Computed values

* KGdIr2Se6 (space group P4/mmm), -1.2% biaxial strain in the (001) plane: PET-OMat-S (machine-learned potential) cell volume per atom 23.5 Å³ per atom
* hexagonal WSi2 (space group P6222): PBE cell volume per atom 13.6 Å³ per atom; vs measured: WSi2 (I4/mmm): volume = 13.48 Å³/atom (diffraction)